crystal & space group & system & theory & mean atomic volume [Å³/atom] & experiment \\
\hline
IrPtO4 & Cmmm & - & vdW-DF & 11.5 & - \\
Na2CuBiF6 & P4/mmm & - & DFT (PBE) & 18.4 & - \\
NaLaTa2O6 & P4/mmm & +2% biaxial strain in the (110) plane & PET-OMAD-S (machine-learned potential) & 13.0 & - \\
ordered Mg0.5Zn0.5O & No. 26 & - & PET-OMat-S (machine-learned potential) & 12.3 & - \\
CdMgSTe & No. 160 & (10-10)-plane biaxial strain: +2% & DFT (PBE) & 30.1 & - \\
GeSi3C3Sn & Pm & - & DFT (PBE) & 14.3 & - \\
Mo4AlS8 & F-43m & - & MACE-MPA-0 (machine-learned potential) & 18.1 & volume 17.65 Å³/atom (diffraction) \\
MnPtNi2 & No. 47 & [001] axis strained uniaxially by +1% & DFT (PBE) & 12.9 & - \\
Sn7Si5 & No. 156 & pressurized to 0.5 GPa & GFN1-xTB (tight binding) & 27.8 & - \\
Ga5AlN6 & Cm & - & DFT (PBE) & 11.6 & - \\
KTaO3 & Cmcm & - & PW91 & 20.3 & KTaO3 (Pm-3m): volume 12.69 Å³/atom (298 K, diffraction) \\
SmFeCo3B & P6/mmm & - & DFT (PBE) & 12.8 & - \\
chalcopyrite zinc germanium diarsenide & - & - & SevenNet-0 (machine-learned potential) & 23.5 & volume 22.40 Å³/atom (diffraction) \\
ZnZrO2Se & No. 123 & - & MACE-MPA-0 (machine-learned potential) & 18.7 & - \\
Hf2Ti3SiCN3 & Imm2 & - & DFT (PBE) & 12.9 & - \\
WRu & P4/mmm & - & PW91 & 15.0 & - \\
Ta3Ru2 & P4/mmm & - & PET-MAD-S 1.6 (machine-learned potential) & 16.2 & - \\
MnPdPtCo & No. 99 & - & TPSS & 13.6 & - \\
ordered Ga0.5Al0.5P & No. 160 & - & SevenNet-0 (machine-learned potential) & 20.9 & - \\
In4Al3GaS12 & No. 146 & - & r2SCAN+D3(BJ) & 19.4 & - \\
PbTiN2 & P4/nmm & -2.4% biaxial strain in the (100) plane & DFT (PBEsol) & 13.7 & - \\
Y3GaN4 & No. 221 & - & DFT (PBEsol) & 13.5 & - \\
PdNiIn2 & No. 11 & - & SevenNet-l3i5 (machine-learned potential) & 17.7 & - \\
RuCo3Si4 & No. 146 & [1-100] axis strained uniaxially by -4.5% & SevenNet-0 (machine-learned potential) & 11.3 & - \\